HSE06+D3 predicts that Sb2Se2Te [R-3m] has a calculated bandgap of 0.82 eV.
HSE06 hybrid DFT gives Pb3Sn2Se2Te3 [C2/m, #12] a calculated bandgap of 0.41 eV.
r2SCAN meta-GGA predicts that K2SrTa2O7 [I4/mmm, #139] has a calculated bandgap of 2.61 eV. Experiment gives it a band gap of 3.8 eV (powder, diffuse reflectance).
HSE06 hybrid DFT predicts that C2H8MnN2O4Te2 [P21/c] (at 8 GPa) has a calculated bandgap of 2.54 eV.